DFT results

With PET-OMAD-S+D3(BJ) (machine-learned potential), we obtain for YCl3 (yttrium trichloride) [C2/m, #12] a mean atomic volume of 28.2 Å³/atom. Experiment gives it a volume of 31.05 Å³/atom (diffraction). Calculations on AlIn3O6 [R3, #146] with SevenNet-l3i5 (machine-learned potential) yield a mean atomic volume of 12.0 Å³/atom. Calculations on Al2GaAs3 [Imm2] with DFT (PBEsol) yield a mean atomic volume of 22.8 Å³/atom. Calculations on AgCu2 [P-3m1] with DFT (PBEsol) yield a mean atomic volume of 13.4 Å³/atom. With DFT (PBEsol), we obtain for Pb2Zn3La [P6/mmm, #191] a mean atomic volume of 23.4 Å³/atom. With DFT (PBEsol), we obtain for TaRuNiAl [P4mm] a mean atomic volume of 13.8 Å³/atom. With DFT (PBE), we obtain for Ta2NbC3 [Immm] a mean atomic volume of 11.2 Å³/atom. With PET-OMat-S+D3(BJ) (machine-learned potential), we obtain for In2SeS [Pmn21, #31] (remark: doubtful: it relaxed to a cell whose proportions differ from the given one's by over 8%) a mean atomic volume of 24.5 Å³/atom. Calculations on Ga2Al2P3As [Amm2, #38] with PET-OMat-S (machine-learned potential) yield a mean atomic volume of 21.5 Å³/atom. Calculations on HfIn2Sc4MgO12 [C2, #5] with WC yield a mean atomic volume of 14.1 Å³/atom. Calculations on SnGeO4 [Cmmm] with DFT (PBE) yield a mean atomic volume of 11.3 Å³/atom. With DFT (PBE), we obtain for B1 yttrium monobismuthide a mean atomic volume of 31.7 Å³/atom. Calculations on 1H-AlCaSi with DFT (PBE) yield a mean atomic volume of 22.4 Å³/atom. With MACE-MPA-0+D3(BJ) (machine-learned potential), we obtain for ZnO [Pm-3n] a mean atomic volume of 15.0 Å³/atom. Experimentally, ZnO (P63mc) has a volume of 11.90 Å³/atom (293 K, diffraction). Calculations on Cs4IBr3 [Pm-3m] with DFT (PBEsol) yield a mean atomic volume of 49.3 Å³/atom. Calculations on ZnHg3Se2Te2 [Cm, #8] with DFT (PBEsol) yield a mean atomic volume of 29.8 Å³/atom. Calculations on V2MoNbS8 [Pmmm, #47] with DFT (PBE) yield a mean atomic volume of 18.6 Å³/atom. With DFT (PBE), we obtain for SnSi3Ge4 [P-43m] a mean atomic volume of 23.8 Å³/atom. With DFT (PBEsol), we obtain for Re2YSiC [Cmcm, #63] a mean atomic volume of 15.3 Å³/atom. With DFT (r2SCAN), we obtain for CuAuNa6O4 [Cmmm, #65] a mean atomic volume of 17.2 Å³/atom. Calculations on GeSiO4 [P2/c, #13] with DFT (r2SCAN) yield a mean atomic volume of 8.4 Å³/atom. With PET-OMat-S+D3(BJ) (machine-learned potential), we obtain for Sn2ZrS4Se2 [Cm, #8] a mean atomic volume of 23.2 Å³/atom. With Stillinger-Weber (force field), we obtain for Hg4Cd4Te7Se [P3m1, #156] a mean atomic volume of 33.0 Å³/atom. With DFT (r2SCAN), we obtain for Pt6GeSi2 [P-6, #174] a mean atomic volume of 14.9 Å³/atom. Calculations on Co2Si (dicobalt silicide) [Pnma, #62] with DFT (PBEsol) yield a mean atomic volume of 10.3 Å³/atom. In the lab, it shows a volume of 10.89 Å³/atom (diffraction). With DFT (PBEsol), we obtain for Cd2SeS [Pmn21, #31] a mean atomic volume of 26.5 Å³/atom. With DFT (PBE), we obtain for NiPdGe [P3m1, #156] a mean atomic volume of 14.2 Å³/atom. Calculations on C54 titanium disilicide with PET-MAD-S 1.6 (machine-learned potential) yield a mean atomic volume of 13.9 Å³/atom. In experiments on it, the volume is 14.14 Å³/atom (diffraction). With vdW-DF-C09, we obtain for cubic perovskite strontium hafnium oxide a mean atomic volume of 13.8 Å³/atom. With PET-OMAD-S+D3(BJ) (machine-learned potential), we obtain for Sb2Se2Te [R3m] a mean atomic volume of 26.4 Å³/atom. Measurements on Sb2Se2Te (R3m) find a volume of 28.79 Å³/atom (diffraction). With PBE+D3(BJ), we obtain for Zr2Br3Cl5 [P1, #1] a mean atomic volume of 29.3 Å³/atom. With DFT (LDA), we obtain for fluorite-type gold dialuminide a mean atomic volume of 17.7 Å³/atom. Experimentally, it has a volume of 18.00 Å³/atom (diffraction).